Computed values

We ran PBE0 on bismuth selenochloride (BiSeCl) [P2$_1$/m] and found that its calculated band gap is 2.44 eV. When In2Ga2AlSb5 [C222] is calculated with PET-OMat-S+D3(BJ) (machine-learned potential), the E$_{form}$ is -0.05 eV per atom. We ran r2SCAN on CsHI$_2$ [I4/mcm] and found that its average volume per atom is 42.9 Å³/atom. Experiment gives ZnO (rocksalt, Fm-3m) a = 4.275 Å (high-pressure phase, X-ray diffraction). Experiment gives unstrained ZnO (rock salt, Fm-3m) a density of 6.91 g/cm³. We ran HSE06 on rock salt zinc(II) oxide (-0.5% uniaxial strain along [111]) and found that its cell length a is 4.271 Å, its crystal density is 6.937 g cm⁻³, its average distance from each atom to its closest neighbor is 2.136 Å, its shortest Zn–X distance (X in the first shell) is 2.136 Å, its longest Zn bond length in the first coordination shell is 2.136 Å and its mean transverse strain ε$_{trans}$ is 0.138 %. When PbSnZn$_2$Se$_4$ [R3m] is calculated with SG4, the calculated band gap is 0.00 eV. We ran r²SCAN+D3(BJ) on P$_4$SeO$_7$ [P$\bar{1}$] (at 2 GPa) (remark: doubtful) and found that its hole effective mass (harmonic mean over directions) is 3.442 m_e. We ran PET-OMat-S (machine-learned potential) on Cd$_2$Hg$_4$S$_3$Se$_3$ [P3m1] (+2.4% biaxial strain in the (0001) plane) and found that its average volume per atom is 29.4 Å³/atom. When Pt$_3$C [P6$_3$22] is calculated with rSCAN, the mean density of states in a window of roughly ±0.2 eV centred on E$_F$ is 0.520 states/eV per atom. We ran r2SCAN on Sr$_2$Cr$_2$O$_5$ [Pmmm] (spins alternating (001) planes) and found that its cell length a is 3.752 Å, its unit-cell edge length b is 3.881 Å, its c-axis lattice parameter is 7.877 Å, its crystal density is 5.202 g cm⁻³ and its average distance from each atom to its closest neighbor is 2.072 Å. We ran SCAN on Sb$_2$SeO$_6$ [Ccce] (remark: doubtful) and found that its m$_e$* is 0.60 m_e. We ran PBEsol on CaMgSb$_2$ [I4/mmm] and found that its E$_{form}$ is -0.67 eV per atom. Experiment gives Pd3Sn (Pm-3m) a volume of 15.61 Å³/atom (diffraction). We ran SCAN on Pd$_3$Sn [Fm$\bar{3}$m] and found that its average volume per atom is 15.9 Å³/atom. When beta-lithium orthotantalate (+2% uniaxial strain along [001], other dimensions held) is calculated with r2SCAN (remark: doubtful), the hole effective mass (harmonic mean over directions) is 2.046 m_e. When CuAuSn [I4/mmm] (+3.6% uniaxial strain along [100]) is calculated with HSE06, the calculated band gap is 0.00 eV. We ran LDA on K$_2$SnI$_6$ [P4/mnc] (remark: doubtful: it includes the strain energy of another functional's geometry) and found that its E$_{form}$ is -1.17 eV per atom. When Cd$_2$Al$_2$Se$_3$Te$_2$ [P$\bar{3}$m1] (-1.5% biaxial strain in the (0001) plane) is calculated with PET-MAD-S 1.6+D3(BJ) (machine-learned potential), the strain energy per atom is 3.954 meV/atom and the average in-plane stress (tensile positive) is -1.588 GPa. When NaIrS$_2$ [P$\bar{3}$m1] is calculated with MACE-MPA-0+D3(BJ) (machine-learned potential), the C44 is 16.74 GPa, the Poisson's ratio (Hill) is 0.280, the longitudinal wave speed c$_L$ in a polycrystal is 3.946 km/s, the isotropic aggregate V$_S$ is 2.182 km/s and the Θ$_D$ (elastic) is 278.4 K. When alpha-molybdenum diboride [P6/mmm] (-0.5% uniaxial strain along [1-100]) is calculated with HSE06, the mean density of states in a window of roughly ±0.2 eV centred on E$_F$ is 0.395 states/eV per atom, the average electron speed at the Fermi level is 7.852 10⁵ m/s, the strain energy per atom is 0.360 meV/atom and the uniaxial stress σ (positive in tension) is -2.699 GPa. We ran HSE06 on Mn2Ru5RhGa4 [Cm] (+1% biaxial strain in the (010) plane) (remark: not the ground state) and found that its magnetic moment per atom is 0.50 μ_B/atom. We ran PBEsol on CrAu$_5$ [Cmmm] (-3.6% uniaxial strain along [010], other dimensions held) and found that its average distance from each atom to its closest neighbor is 2.795 Å, its shortest Au–X distance (X in the first shell) is 2.793 Å and its longest Au bond length in the first coordination shell is 2.895 Å. We ran PET-OMat-S (machine-learned potential) on ordered Mg$_{0.25}$Cd$_{0.75}$Te [Amm2] and found that its energy per atom referenced to the I$\bar{4}$2m atomic arrangement is 0.414 meV/atom. We ran PBEsol on KMg$_3$CdP$_3$ [Pmm2] and found that its crystal density is 2.814 g cm⁻³, its average distance from each atom to its closest neighbor is 2.698 Å, its cell length a is 4.302 Å, its unit-cell edge length b is 4.336 Å, its c-axis lattice parameter is 10.04 Å and its mean distance between the potassium site and the 20 closest atoms is 3.934 Å. We ran rev-vdW-DF2 on PdNiGe$_2$ [P2$_1$/m] (-1.2% uniaxial strain along [001]) and found that its mean density of states in a window of roughly ±0.2 eV centred on E$_F$ is 0.348 states/eV per atom, its strain energy per atom is 0.759 meV/atom and its uniaxial stress σ (positive in tension) is -1.104 GPa. We ran MACE-MPA-0 (machine-learned potential) on UB$_2$C [R$\bar{3}$m] (remark: without LO-TO splitting) and found that its top zone-centre optical mode is 1328 cm-1.